DFT results

With r2SCAN+rVV10, we obtain for rock-salt YSe (Fm-3m) an average volume per atom of 23.7 Å^3/atom. In experiments on it, the volume is 23.19 Å³/atom (diffraction).

Calculations on W₂TaMo (No. 123) with EAM (force field) yield a Hill shear modulus of 122.8 GPa, a Hill-averaged Young's modulus of 319.2 GPa, a c11 of 434.2 GPa, a c12 of 177.7 GPa, a c13 of 188.3 GPa and a c33 of 408.5 GPa.

Calculations on delta′-niobium nitride (biaxially strained by +1.2% in the (0001) plane) with DFT-PBEsol yield a strain component in the direction normal to (0001) of -0.643 %.

Calculations on Mg₂CaAs₂ (No. 164) (under 4 GPa) with PET-OMat-S (machine-learned potential) yield an average volume per atom of 22.1 Å^3/atom. As measured, Mg2CaAs2 (P-3m1) at ambient pressure has a volume of 23.26 Å³/atom (diffraction).

With DFT-PBEsol, we obtain for AlCu₂Ti (No. 99) a wavenumber of the lowest-lying optical phonon at the Brillouin zone centre (negative if imaginary) of 181.5 1/cm, a basal-plane ρe-ph at 300 K of 24.05 uOhm cm, a c-axis resistivity due to electron-phonon scattering at 300 K of 22.62 uOhm cm, a λep of 0.428 and an electron MFP at 300 K of 5.670 nm.

Calculations on Al₅ZrTaTi (No. 123) with DFT-r2SCAN yield a density of electronic states g(E) within roughly 0.2 eV on either side of the Fermi level of 0.384 states/eV per atom.

Calculations on Al₂CaGe₂ (No. 164) with DFT-r2SCAN yield a ΔEf of -0.48 eV per atom.

Calculations on ordered Mo₀.₅W₀.₅C (No. 166) with DFT-r2SCAN yield a ρ of 12.10 g/cm^3, a mean nearest-neighbour distance of 2.179 Å, a lattice parameter a of 3.092 Å, a c-axis length of 15.11 Å and a mean distance d_avg of the 6 nearest atoms from the W site of 2.173 Å.

With SCAN, we obtain for alpha-quartz silica (No. 154) an average volume per atom of 12.6 Å^3/atom. In the lab, it shows a volume of 12.58 Å³/atom (diffraction).

Calculations on thallium bismuth sulfide (TlBiS₂) (No. 166) (under 6 GPa) with PET-OMAD-S (machine-learned potential) (remark: without LO-TO splitting) yield an ω_max(Γ) of 260 1/cm.

With MS2, we obtain for MoNb (No. 221) an average volume per atom of 16.5 Å^3/atom.

Calculations on LiNbO3-type LiOsO3 (R3c) with DFT-r2SCAN yield a computed Eg of 0.00 eV.

With DFT (LDA), we obtain for WC-type HfS (P-6m2) an average volume per atom of 16.3 Å^3/atom.

Calculations on Cu₃AsS₄ (No. 121) with DFT-PBEsol yield a ρ of 4.598 g/cm^3, a mean nearest-neighbour distance of 2.253 Å, a lattice parameter a of 5.227 Å, a c-axis length of 10.41 Å and a mean distance d_avg of the 4 nearest atoms from the As site of 2.286 Å. In the lab, it shows a density of 4.478 g/cm³ (luzonite, 299 K, X-ray diffraction) and a = 5.29, c = 10.465 Å (luzonite, synthetic).

Calculations on half-Heusler PdScSb (No. 216) with DFT-PBEsol (remark: without LO-TO splitting) yield an ω_max(Γ) of 219 1/cm.

Calculations on hcp Ag (P63/mmc) (+2% uniaxial strain along [1-100]) with CHGNet 0.3.0 (machine-learned potential) yield an average volume per atom of 18.1 Å^3/atom. In experiments on unstrained Ag (P63/mmc), the volume is 17.81 Å³/atom (diffraction).

Calculations on Na2F (P-3m1) with DFT-r2SCAN (remark: doubtful) yield a (ρλ)_c of 807.4 10⁻¹⁶ Ω m².

With DFT-PBE, we obtain for zinc-blende SiGe (F-43m) (-0.5% biaxial strain in the (001) plane) a CBM effective mass of 0.27 m_0.

Calculations on IrO2 (P42/mnm) with DFT-r2SCAN yield an average volume per atom of 10.6 Å^3/atom. In experiments on it, the volume is 10.68 Å³/atom (diffraction).

With optB88-vdW, we obtain for AgBaAs (No. 194) an average volume per atom of 28.8 Å^3/atom. In the lab, AgBaAs (P63/mmc) shows a volume of 27.32 Å³/atom (diffraction).

Calculations on AuCu3-type YIn3 (Pm-3m) (-4.5% biaxial strain in the (001) plane, other dimensions held) with DFT-PBEsol yield a mean nearest-neighbour distance of 3.083 Å, a minimum distance from In to its nearest neighbors of 3.083 Å and a distance from In to its farthest first-shell neighbor of 3.156 Å.

With MS2, we obtain for MgZn3O4 (P-43m) (remark: doubtful: it includes the strain energy of another functional's geometry) a ΔEf of -1.68 eV per atom.

Calculations on lithium zinc phosphide (LiZnP) (No. 216) with WC yield an average volume per atom of 15.4 Å^3/atom. Experiment gives it a volume of 16.08 Å³/atom (diffraction).

With PET-OMAD-S (machine-learned potential), we obtain for LuBSe₃ (No. 167) (remark: without LO-TO splitting) an ω_max(Γ) of 728 1/cm.

Calculations on yttrium nickel borocarbide (YNi₂B₂C) (No. 139) with DFT (LDA) yield a density of electronic states g(E) within roughly 0.2 eV on either side of the Fermi level of 0.447 states/eV per atom.

With DFT-PBE, we obtain for AlB₃P₄ (No. 215) an alloy formation enthalpy from the F4̄3m parent compounds BP and AlP of 258.3 meV atom⁻¹.

Calculations on antifluorite rubidium selenide (No. 225) (under 2 GPa) with DFT-r2SCAN yield a CBM effective mass of 0.33 m_0.

With DFT-PBEsol, we obtain for 3C-silicon carbide (uniaxial [110] strain of -2.4%) an average volume per atom of 10.2 Å^3/atom. Measurements on unstrained SiC (F-43m) find a volume of 10.35 Å³/atom (diffraction).

With DFT-r2SCAN, we obtain for Ti₄CN₂ (No. 139) a ΔEf of -1.48 eV per atom.

Calculations on B₂NAs (No. 115) (biaxially strained by +2% in the (100) plane) with DFT-r2SCAN (remark: doubtful: the gap is so narrow that the bands may be crossed or inverted) yield a computed smallest valence-to-conduction band gap at the same k-point of 0.054 eV.

With GW (G0W0 from LDA), we obtain for zinc blende indium phosphide (No. 216) (uniaxial [001] strain of -1.5%) a computed Eg of 1.21 eV. Measurements on unstrained InP (sphalerite, F-43m) find a band gap of 1.35 eV (at Γ).

With DFT-PBEsol, we obtain for Ru₂AgNi (No. 139) a density of electronic states g(E) within roughly 0.2 eV on either side of the Fermi level of 1.250 states/eV per atom, an average band velocity magnitude at EF of 3.526 10⁵ m/s, a Hill shear modulus of 81.49 GPa, a Hill-averaged Young's modulus of 219.9 GPa, a c11 of 344.0 GPa and a c12 of 217.4 GPa.